Calculated properties

* Ca4Mg2BiAsSb2 (Pm): PBEsol D_calc 4.363 g cm⁻³, average nearest-neighbor distance 2.869 Å, unit-cell parameter a 7.541 Å, lattice parameter b 4.553 Å, c 8.174 Å, β angle of the conventional unit cell 92.95 deg
* NiCu2In4 (No. 166): r2SCAN D_calc 7.959 g cm⁻³, average nearest-neighbor distance 2.559 Å, unit-cell parameter a 4.225 Å, c 26.12 Å, mean distance between the copper site and the 8 closest atoms 2.686 Å
* SrAu2Si2 (No. 139): r2SCAN D_calc 8.998 g cm⁻³, average nearest-neighbor distance 2.656 Å, unit-cell parameter a 4.428 Å, c 10.12 Å, mean distance between the gold site and the 4 closest atoms 2.589 Å [experimental value: a = 4.37, c = 10.14 Å (single crystal, single-crystal X-ray diffraction)]
* Mn2Rh2BiSb (No. 115): r2SCAN D_calc 9.104 g cm⁻³, average nearest-neighbor distance 2.662 Å, average distance d_avg from Sb to the 4 nearest atoms 2.633 Å, average distance d_avg from Bi to the 4 nearest atoms 2.718 Å